Computed values

| Crystal | Symmetry | System | Functional | Remark | Result | experimental value |
|---|---|---|---|---|---|---|
| orthorhombic Ge7 Pb1 | Pmm2, #25 | - | GFN1-xTB (tight binding) | without LO-TO splitting | highest zone-center phonon frequency 223 cm⁻¹ | - |
| Si3Ge2C3 | Cmm2 | -1.5% biaxial strain in the (001) plane | GFN1-xTB (tight binding) | - | volume 14.0 Å³ per atom | - |
| rhombohedral Al1 Ga2 In1 O6 | R3, #146 | -3% (0001) biaxial strain | HSE06@PBE | - | theoretical smallest direct gap 4.420 eV | - |
| alpha-Ta2C | P-3m1 | +2% biaxial strain in the (0001) plane | PET-OMat-S (machine-learned potential) | - | volume 14.3 Å³ per atom | unstrained Ta2C (P-3m1): volume = 13.77 Å³/atom (293 K, diffraction) |
| trigonal Ga1 N2 Sc1 | P3m1, #156 | cell parameters taken from ScAlN2 | GGA-PBE | without LO-TO splitting | highest zone-center phonon frequency 634 cm⁻¹ | - |
| trigonal Mo2 S3 Se1 | P3m1, #156 | - | GLLB-SC | - | hole mass (harmonic mean over directions) 0.865 m_e | - |
| rhombohedral Al1 B4 N5 | R3m, #160 | -1% (10-10) biaxial strain | GFN1-xTB (tight binding) | - | volume 6.8 Å³ per atom | - |
| tetragonal F1 O2 Ta1 | P4/mmm, #123 | -3.6% axial strain in the [001] direction | PET-MAD-S 1.6 (machine-learned potential) | - | energy relative to the unstrained cell 23.52 meV/atom; uniaxial stress, positive in tension -14.88 GPa | - |
| L12 AuCu3 | Pm-3m | - | PET-MAD-S 1.6 (machine-learned potential) | - | shear modulus (Hill average) 48.96 GPa; Young's modulus (Hill average) 130.7 GPa; elastic constant C11 170.5 GPa; elastic constant C12 111.8 GPa; elastic constant C44 69.01 GPa; Poisson's ratio (Hill average) 0.334 | C11 = 187 GPa (L1_2, single crystal, 298 K), C12 = 138.3 GPa (single crystal), C44 = 68 GPa (L1_2, single crystal, 298 K); AuCu3 (fcc, Fm-3m): Young's modulus = 114.74 GPa (polycrystal) |
| orthorhombic Hf1 N4 Nb2 Zr1 | Pmm2, #25 | +2% (001) biaxial strain | WC | - | density of states within about 0.2 eV of the Fermi level 0.436 states/eV per atom | - |
| cubic Al4 Mg1 O8 Zn1 | F-43m, #216 | - | GGA-PBE | - | Poisson's ratio (Hill average) 0.272; longitudinal speed of sound in a polycrystal 8.963 km/s; transverse speed of sound in a polycrystal 5.015 km/s; elastic Debye temperature 778.1 K | - |
| Ir3NiSi4 | R3 | - | GGA-PBE | - | density of states within about 0.2 eV of the Fermi level 0.298 states/eV per atom | - |
| HfWO5 | Pmm2 | - | GGA-PBE | doubtful: it includes the strain energy of another functional's geometry | formation energy -2.54 eV per atom | - |
| Mo1 Se4 W1 | - | ultrathin sheet | HSE | doubtful: the k-points may have missed a band edge, or a crossing of bands | theoretical smallest direct gap 0.494 eV | - |
| hexagonal As1 Ti1 | P6_3/mmc, #194 | +1% (0001) biaxial strain | GGA-PBEsol | - | density of states within about 0.2 eV of the Fermi level 0.473 states/eV per atom | - |
| AlB3N4 | P-43m | +3% uniaxial strain along [111] | SevenNet-0 (machine-learned potential) | - | volume 7.2 Å³ per atom | - |